Simulation summary

zinc-blende AlAs in F-43m, Cd substituting for Al, 1 in 27 by DFT (PBE) (remark: doubtful) -> total spin moment m_s of the cell 0.211 μB, max. atomic spin moment m_s 0.013 μB
Au3In in Pmmn, no. 59, (001)-oriented surface, thickness t = 10.2 Å by WC -> average DOS within approximately ±0.2 eV of the Fermi level 0.353 states/eV per atom
TiBr3 in R-3, no. 148 by PBE+D3(BJ) -> volume 26.5 Å^3/atom [experimental value: volume = 28.21 Å³/atom (diffraction)]
rhombohedral Sb2Se3 in R-3m, no. 166, sheet, layer count 3 by PBE+D4 -> valence band maximum below the vacuum level 5.08 eV [experimental value: Sb2Se3 (orthorhombic, Pbnm setting, Pnma): ionisation energy = 5.13 eV ((100) face, XPS valence band edge and secondary electron cut-off)]
CdZnS2 in R3m, no. 160 by HSE06@PBE -> calculated lowest direct bandgap 2.371 eV
Zr2HfSiO8 in Cmmm, no. 65, neutral V_Hf, 48-atom supercell by r2SCAN meta-GGA -> total spin moment m_s of the cell 4 μB, max. atomic spin moment m_s 0.572 μB
InGaN2, (11-20) film, about 8 Å thick, orientation given in the ordered crystal's axes, with bismuth in place of the outermost indium by DFT-LDA -> E_vac − E_CBM 3.52 eV
CoAl in P-6m2, no. 187, (11-20)-oriented surface, thickness t = 5.4 Å by DFT (PBEsol) -> average DOS within approximately ±0.2 eV of the Fermi level 0.931 states/eV per atom, max. atomic spin moment m_s 0.981 μB